AlPO4 [C2] by r2SCAN meta-GGA → volume 23.6 Å³ per atom [observed: AlPO4 (P3121): volume = 12.86 Å³/atom (diffraction)]
Bi<sub>2</sub>VO<sub>5</sub> [I4mm] by r²SCAN+rVV10 → density 8.26 g/cm³, cohesive energy 4.87 eV/atom
ScCrF<sub>5</sub> [C2/c] by r²SCAN+U+rVV10 → energy of formation -3.56 eV per atom
ZrTiAs2 [P63mc] by r2SCAN meta-GGA → volume 18.9 Å³ per atom
SiCCl<sub>2</sub>F<sub>6</sub> [P-42m] by r²SCAN+rVV10 → energy of formation -2.26 eV per atom
hexagonal CsMnF3 [P63/mmc] by r²SCAN+rVV10 → volume 16.5 Å³ per atom
Co3B2O6 [C2/m] by the learned potential PET-OMATPES, at its own relaxed structure and not DFT's → volume in a learned potential, at its own relaxed structure 9.52 Å³ per atom, formation energy in a learned potential, at its own relaxed structures -1.698 eV per atom, energy above rivals in a learned potential, at its own relaxed structures 128 meV per atom [observed: Co3B2O6 (Pnnm): volume = 9.49 Å³/atom (diffraction)]
CoO<sub>2</sub>H (cobalt oxyhydroxide) [Pnnm], non-spin-polarized by r²SCAN+rVV10 → density 5.68 g/cm³, cohesive energy 4.54 eV/atom [observed: CoO2H (NaHF2 type, R-3m): density = 4.92 g/cm³ (X-ray density, X-ray powder diffraction)]
AuFe3N [Pm-3m, #221] by r2SCAN meta-GGA → density 10.75 g/cm³, energy above competing phases -13 meV/atom, cohesive energy 4.53 eV/atom, states at Fermi level 0.48 per eV per atom
Ba<sub>3</sub>Sc<sub>2</sub>Cr<sub>2</sub>As<sub>2</sub>O<sub>5</sub> [I4/mmm] by r2SCAN meta-GGA → volume 17.9 Å³ per atom
CsPdF<sub>5</sub> [P2<sub>1</sub>] by r²SCAN+rVV10 → energy of formation -2.06 eV per atom
NaLiBaZnAs<sub>2</sub> [C2/m], non-spin-polarized by DFT (PBE) → volume 25.6 Å³ per atom
Li<sub>3</sub>CrO<sub>4</sub> (lithium chromate(V)) [I-42m] by r²SCAN+U → largest atomic moment 0.79 μB, magnetisation 0.14 T, lead of parallel spins over the best other order 1 meV per magnetic atom
K<sub>2</sub>Ti<sub>3</sub>F<sub>10</sub> [I4/mmm] by r²SCAN+U → computed least direct gap 1.09 eV
Li<sub>2</sub>ZnSn [Fm-3m] by the RPA on formation and cohesion (on PBEsol's orbitals) → cohesive energy by the RPA 2.05 eV per atom
calcite-type aluminum orthoborate [R-3c] by r2SCAN meta-GGA → electronic permittivity by r2SCAN 3.03
CaBe<sub>2</sub>N<sub>2</sub> [P-3m1], compare: structure by DFT-LDA → volume in LDA 8.71 Å³ per atom, formation energy in LDA -1.338 eV per atom [observed: CaBe2N2 (I4/mcm): volume = 10.64 Å³/atom (diffraction)]
VCu4Al [F-43m] by r2SCAN meta-GGA → density 7.14 g/cm³, cohesive energy 3.99 eV/atom, states at Fermi level 0.27 per eV per atom
Cs<sub>3</sub>AuCl<sub>2</sub> [P4/mmm] by r2SCAN meta-GGA → volume 36.7 Å³ per atom
Ba<sub>9</sub>In<sub>4</sub> [I4/m] by r2SCAN meta-GGA → density 4.72 g/cm³, cohesive energy 2.55 eV/atom
YThW<sub>2</sub>N<sub>6</sub> [I-42m] by r2SCAN meta-GGA → density 10.58 g/cm³, cohesive energy 6.70 eV/atom, states at Fermi level 0.16 per eV per atom
MgCu2Be3 [R3m] by r2SCAN meta-GGA → bulk modulus 118 GPa
Sc<sub>4</sub>P [Pbcm] by r2SCAN meta-GGA → volume 22.1 Å³ per atom
Cd<sub>2</sub>GaSi<sub>2</sub>As<sub>5</sub> [C2] by HSE06 hybrid DFT → computed least direct gap 1.28 eV
KRuO<sub>3</sub> [R-3c] by r2SCAN meta-GGA → net moment 0.00 μB per atom
CdHfBr<sub>6</sub> [P-31c] by HSE06 hybrid DFT → computed least direct gap 4.02 eV
BeFe<sub>2</sub>O<sub>4</sub> (beryllium ferrite) [Fd-3m] by r²SCAN+U → largest atomic moment 3.99 μB, magnetisation 1.78 T, lead of parallel spins over the best other order 4 meV per magnetic atom
I-copper tungsten selenide by HSEsol → computed least direct gap 2.25 eV, computed band gap with spin-orbit coupling 1.96 eV, density 6.21 g/cm³, energy above competing phases 31 meV/atom
perovskite potassium magnesium hydride by DD-r²SCANH → excess of the least direct gap over the band gap by DD-r2SCANH 2.36 eV
NbCoB<sub>2</sub> [Pnma], non-spin-polarized by r2SCAN meta-GGA → computed band gap 0.00 eV
HfOsAs [Pnma] by r2SCAN meta-GGA → density 15.06 g/cm³, energy above competing phases 145 meV/atom, cohesive energy 6.41 eV/atom, states at Fermi level 0.41 per eV per atom
BaNd<sub>2</sub>PtO<sub>5</sub> [P4/mbm] by HSE06 hybrid DFT (remark: 4f levels left out) → computed least direct gap 3.93 eV